CaAl2Te4 in P4/nbm by GGA-PBEsol -> volume per atom 30.2 Å3/atom
Pb3TeO4I2 in Amm2, #38 by r²SCAN+rVV10 -> volume per atom 22.1 Å3/atom
Hf2PdCu2 in P4/mbm, #127 by r²SCAN+D3(BJ)-ATM -> volume per atom 16.1 Å3/atom
ordered Hg0.75Cd0.25S0.5Te0.5 in Cm, #8 by r²SCAN -> volume per atom 30.6 Å3/atom
Co2Al3 in P-3m1 by PET-OMat-S (machine-learned potential) -> volume per atom 13.7 Å3/atom
MnRhAs in P63mc, #186 by GGA-PBEsol -> volume per atom 14.7 Å3/atom [experiment: MnRhAs (P-62m): volume 15.02 Å³/atom (diffraction)]
LiCaMgSiN3 in C2/m by GGA-PBEsol -> volume per atom 11.5 Å3/atom
La2PdGa in P4/mmm by r²SCAN+SOC -> volume per atom 25.8 Å3/atom
LaPdIn4 in Cmcm, #63 by GGA-PBEsol -> volume per atom 23.4 Å3/atom
FrAgS in Cmcm by PET-MAD-S 1.6+D3(BJ) (machine-learned potential) (remark: doubtful: it relaxed to a cell whose proportions differ from the given one's by over 8%) -> volume per atom 34.7 Å3/atom
Ti2ZrNi4Si4 in Immm by HSE -> volume per atom 13.1 Å3/atom
MgPb3S4 in R-3m, #166 by r²SCAN -> volume per atom 24.3 Å3/atom